{"compound": "Zr₂TiPtSi₄", "space_group": "#6", "system": "Zn-for-Si substitution (next to 2 Si, 2 Ti and 3 Zr), Zn doping level: 25%", "method": "GGA-PBE", "unit cell dimension a [angstrom]": 5.267, "unit-cell parameter b [angstrom]": 3.810, "unit cell dimension c [angstrom]": 6.642, "average distance from the impurity site to the 7 nearest atoms [angstrom]": 2.690, "relative change in mean atomic volume [%]": -1.395}
{"compound": "Mn₂IrAu", "space_group": "#123", "method": "GGA-PBEsol", "remark": "not the ground state", "unit cell dimension a [angstrom]": 2.797, "unit cell dimension c [angstrom]": 7.318, "ρ_calc [g/cc]": 14.48, "⟨d_NN⟩ [angstrom]": 2.651, "closest atom–atom distance [angstrom]": 2.607}
{"compound": "CaSO₄ (calcium sulphate)", "space_group": "#216", "method": "GGA-PBE", "unit cell dimension a [angstrom]": 8.515, "ρ_calc [g/cc]": 1.464, "⟨d_NN⟩ [angstrom]": 1.603, "closest atom–atom distance [angstrom]": 1.483, "expt.": "CaSO4 (anhydrite, Cmcm): density = 3 g/cm³ (from specific gravity)"}
{"compound": "RuAl₂", "space_group": "#139", "system": "Ag-for-Ru substitution, 1-in-9 doping, with -0.5% equibiaxial strain parallel to (001)", "method": "GGA-PBEsol", "unit cell dimension a [angstrom]": 3.111, "unit cell dimension c [angstrom]": 8.515, "average distance from the impurity site to the 14 nearest atoms [angstrom]": 2.809, "relative change in mean atomic volume [%]": 0.627}
{"compound": "rutile (titania)", "system": "Ga-for-Ti substitution, 1-in-8 doping, with +1.2% equibiaxial strain parallel to (001)", "method": "GGA-PBEsol", "unit cell dimension a [angstrom]": 4.649, "unit cell dimension c [angstrom]": 2.926, "average distance from the impurity site to the 6 nearest atoms [angstrom]": 1.996, "relative change in mean atomic volume [%]": 0.169}
{"compound": "CaMn₂Te₃", "space_group": "#164", "method": "GGA-PBEsol", "remark": "not the ground state", "unit cell dimension a [angstrom]": 4.152, "unit cell dimension c [angstrom]": 10.30}
{"compound": "GeSiC2", "space_group": "P-4m2", "system": "Bi substituting for Ge, 1 in 8", "method": "GGA-PBE", "unit cell dimension a [angstrom]": 3.207, "unit cell dimension c [angstrom]": 4.563, "average distance from the impurity site to the 4 nearest atoms [angstrom]": 2.196, "relative change in mean atomic volume [%]": 2.810}
{"compound": "SrZn2As2", "space_group": "P-3m1", "method": "GGA-PBE", "unit cell dimension a [angstrom]": 4.256, "unit cell dimension c [angstrom]": 7.312, "ρ_calc [g/cc]": 5.330, "⟨d_NN⟩ [angstrom]": 2.682, "closest atom–atom distance [angstrom]": 2.563, "expt.": "a = 4.223, c = 7.268 Å (powder X-ray diffraction)"}
{"compound": "4H-elemental silver", "method": "LDA", "unit cell dimension a [angstrom]": 2.833, "unit cell dimension c [angstrom]": 9.248, "expt.": "a = 2.886, c = 10 Å (diffraction)"}
{"compound": "AgSnSe₂ (silver tin diselenide)", "space_group": "#166", "method": "GGA-PBE", "unit cell dimension a [angstrom]": 4.065, "unit cell dimension c [angstrom]": 19.78}
{"compound": "orthorhombic silicon disulfide", "method": "r2SCAN+D3(BJ)", "unit cell dimension a [angstrom]": 5.490, "unit-cell parameter b [angstrom]": 9.615, "unit cell dimension c [angstrom]": 5.516, "expt.": "a = 5.564 Å (structure determination, on the paper's own axes)"}
{"compound": "TaNSe", "space_group": "#14", "method": "LDA", "unit cell dimension a [angstrom]": 5.319, "unit-cell parameter b [angstrom]": 5.724, "unit cell dimension c [angstrom]": 5.611, "ρ_calc [g/cc]": 10.74, "⟨d_NN⟩ [angstrom]": 2.218, "interaxial angle β in the conventional cell [°]": 97.48}
{"compound": "RbFe₂As₂", "space_group": "#139", "system": "K-for-Rb substitution, substitution level 1/5", "method": "GGA-PBEsol", "unit cell dimension a [angstrom]": 3.693, "unit cell dimension c [angstrom]": 14.40, "average distance from the impurity site to the 20 nearest atoms [angstrom]": 3.725, "relative change in mean atomic volume [%]": -0.815}
{"compound": "InGa₃Al₂N₆", "space_group": "#156", "system": "C-for-N substitution (next to 3 Ga and 1 In), substitution level 1/18", "method": "GGA-PBEsol", "unit cell dimension a [angstrom]": 3.201, "unit cell dimension c [angstrom]": 15.89, "average distance from the impurity site to the 4 nearest atoms [angstrom]": 2.005, "relative change in mean atomic volume [%]": 0.264}
{"compound": "In₂AlN₃", "space_group": "#8", "method": "r²SCAN", "unit cell dimension a [angstrom]": 17.69, "unit-cell parameter b [angstrom]": 3.379, "unit cell dimension c [angstrom]": 5.513, "interaxial angle β in the conventional cell [°]": 90.17}
{"compound": "V₂AlO₄", "space_group": "#74", "method": "r²SCAN", "unit cell dimension a [angstrom]": 5.769, "unit-cell parameter b [angstrom]": 5.773, "unit cell dimension c [angstrom]": 8.641}
{"compound": "Sn₄Ge₇Si", "space_group": "#156", "method": "LDA", "unit cell dimension a [angstrom]": 4.133, "unit cell dimension c [angstrom]": 20.68}
{"compound": "ordered In₀.₆Al₀.₄As", "space_group": "#160", "system": "Hg-for-In substitution (site 2 of 3), substitution level 1/12", "method": "r²SCAN", "unit cell dimension a [angstrom]": 4.181, "unit cell dimension c [angstrom]": 51.75, "average distance from the impurity site to the 4 nearest atoms [angstrom]": 2.611, "relative change in mean atomic volume [%]": -0.201}
{"compound": "K2NiF4-type Ba₂RuO₄", "method": "GGA-PBEsol", "unit cell dimension a [angstrom]": 3.934, "unit cell dimension c [angstrom]": 13.30, "ρ_calc [g/cc]": 7.092, "⟨d_NN⟩ [angstrom]": 2.189, "closest atom–atom distance [angstrom]": 1.967, "expt.": "a = 3.99, c = 13.43 Å (K2NiF4 type, powder, synthesised at 65 kbar and 1200 C, x-ray diffraction)"}
{"compound": "GaSb", "space_group": "I-4m2", "system": "Te substituting for Sb, under +3% of biaxial strain in the (001) plane, 1 in 16", "method": "GGA-PBEsol", "unit cell dimension a [angstrom]": 4.452, "unit cell dimension c [angstrom]": 5.956, "average distance from the impurity site to the 4 nearest atoms [angstrom]": 2.772, "relative change in mean atomic volume [%]": 0.241}
{"compound": "Ta2O5", "space_group": "Pmmn", "system": "F substituting for O (site 2 of 3), 10% F", "method": "GGA-PBE", "unit cell dimension a [angstrom]": 3.875, "unit-cell parameter b [angstrom]": 13.11, "unit cell dimension c [angstrom]": 3.931, "average distance from the impurity site to the 2 nearest atoms [angstrom]": 1.966, "relative change in mean atomic volume [%]": 0.891}
{"compound": "ScIn3N4", "space_group": "Pm-3m", "system": "C substituting for N (next to 4 In and 2 Sc), 6.25% C", "method": "GGA-PBEsol", "unit cell dimension a [angstrom]": 4.612, "average distance from the impurity site to the 6 nearest atoms [angstrom]": 2.298, "relative change in mean atomic volume [%]": 0.540}
{"compound": "Fe (iron)", "space_group": "#225", "method": "GGA-PBEsol", "remark": "doubtful", "unit cell dimension a [angstrom]": 3.403, "ρ_calc [g/cc]": 9.414, "⟨d_NN⟩ [angstrom]": 2.406, "closest atom–atom distance [angstrom]": 2.406, "expt.": "a = 3.59 Å (fcc, metastable fcc phase); Fe (bc cubic, Im-3m): density = 7.86 g/cm³ (293 K)"}
{"compound": "rhombohedral lanthanum chromium oxide", "method": "GGA-PBEsol", "unit cell dimension a [angstrom]": 5.478, "unit cell dimension c [angstrom]": 13.12, "expt.": "a = 5.53, c = 13.354 Å (diffraction)"}